{"compound": "Ta2O5 (tantalum pentoxide)", "space_group": "Pmm2", "method": "HSE06@PBE", "calculated E_g^dir [eV]": 4.454, "observed": "Ta2O5 (Amm2): band gap = 4.0 eV (powder, diffuse reflectance)"}
{"compound": "cubic double perovskite Ba2BiTaO6", "system": "(001) biaxial strain, ε = -0.8%", "method": "DFT-HSE06", "calculated E_g^dir [eV]": 3.728, "observed": "Ba2BiTaO6 (R-3): band gap = 3.2 eV (film, 40 nm, optical absorption)"}
{"compound": "Ga3As2Sb", "space_group": "Imm2", "system": "-3% (100) biaxial strain, out-of-plane dimension fixed", "method": "HSE06@PBE", "calculated E_g^dir [eV]": 1.175}
{"compound": "ordered Sc0.5Ga0.5N", "space_group": "R-3m", "method": "GW (G₀W₀@PBE)", "calculated E_g^dir [eV]": 3.708}